First-principles data

crystal; space group; theory; valence of the lanthanide in the Hubbard-I limit; charge-transfer energy from the filled bands to the 4f shell [eV]
YbAs2O4Cl; Pnc2; the Hubbard-I limit (on PBEsol, with multiplets scaled to measurement); 3; 3.2